r2SCAN meta-GGA gives Ga2Mn2YC (No. 123) a lowest optical phonon at the zone centre (negative if imaginary) of 142.4 cm⁻¹.

r2SCAN+rVV10 predicts that MoNbSeTe3 (No. 156) (ε_biax = +3% in the (0001) plane) (remark: doubtful: two programs disagree under rVV10) has a net moment of 0.1 μB per atom.

PET-OMat-S (machine-learned potential) gives delta-SnAu (ε_biax = -2.4% in the (0001) plane) (remark: without LO-TO splitting) a top optical phonon of 139 cm⁻¹.

DFT-LDA gives Ru3Ti2Sb2 (No. 160) (remark: doubtful: it includes the strain energy of another functional's geometry) an energy of formation of -0.6 eV per atom.

GW (G0W0@PBE) gives Cd2Mg2S3Se (R3m) a calculated smallest direct gap of 2.784 eV.

DFT (PBEsol) gives NiRhHf2 (No. 123) a bulk modulus of 177 GPa.

DFT (PBEsol) gives AlCdPt2 (No. 123) a calculated band gap of 0.0 eV.

WC predicts that Ti2GeN (No. 194) has a density of states within about 0.2 eV of the Fermi level of 0.536 states/eV per atom.

Stillinger-Weber (force field) gives Cd4HgSe2Te3 (No. 160) a volume of 31 Å³ per atom.

MACE-MPA-0 (machine-learned potential) gives AlNiRuNb (No. 99) a bulk modulus of 193 GPa.

r2SCAN meta-GGA gives In6P5As (No. 21) an energy of formation of -0.4 eV per atom.

SevenNet-0 (machine-learned potential) predicts that PdNa2ClBr3 (No. 38) has an energy of formation of -1.2 eV per atom.

MS-B86bl predicts that OsCsF6 (No. 166) has an energy of formation of -2.0 eV per atom.

DFT (PBEsol) predicts that Lu4Ca3O9 (No. 155) has a lowest optical phonon at the zone centre (negative if imaginary) of -86.23 cm⁻¹, a mean electronic relative permittivity of 4.089, a long-wavelength refractive index (mean over directions) of 2.022 and a birefringence (extraordinary less ordinary index) of 0.030.

CHGNet 0.3.0 (machine-learned potential) gives PdTa2 (No. 129) (P = 2 GPa) (remark: without LO-TO splitting) a top optical phonon of 147 cm⁻¹.

r2SCAN-L predicts that NiTaZrSi3 (No. 38) has a volume of 16 Å³ per atom.

PET-OMat-S (machine-learned potential) gives GaNb4SiN2 (No. 187) a lowest optical phonon at the zone centre (negative if imaginary) of 84.84 cm⁻¹.

DFT (PBEsol) gives fluorite-type In2Au a lowest optical phonon at the zone centre (negative if imaginary) of 117.9 cm⁻¹, an electron-phonon coupling constant λ of 0.389 and an electrons' mean free path at 300 K of 15.62 nm.

DFT (PBEsol) gives Ta2Si3C4Ge (No. 119) (remark: without LO-TO splitting) a top optical phonon of 759 cm⁻¹.

WC gives Mn (No. 166) (P = 5 GPa) a density of states within about 0.2 eV of the Fermi level of 1.369 states/eV per atom and a mean Fermi velocity of 2.983 10⁵ m/s.

r2SCAN meta-GGA gives BiLaO2S (No. 156) a volume of 19 Å³ per atom.

DFT (PBEsol) gives Ag2LaAl (No. 166) a bulk modulus of 69 GPa.

r2SCAN meta-GGA gives Ga3InNP2As (No. 25) (ε_biax = +1.5% in the (001) plane) a longest distance from Ga to its first shell of neighbours of 2.424 Å and a strain normal to the (001) plane of -1.523 %.

DFT-LDA gives γ-Si3N4 (Fd-3m) an energy of formation of -1.4 eV per atom. Experimentally, Si3N4 (Fd-3m) has a formation enthalpy of -776 kJ/mol (powder, oxide melt drop solution calorimetry).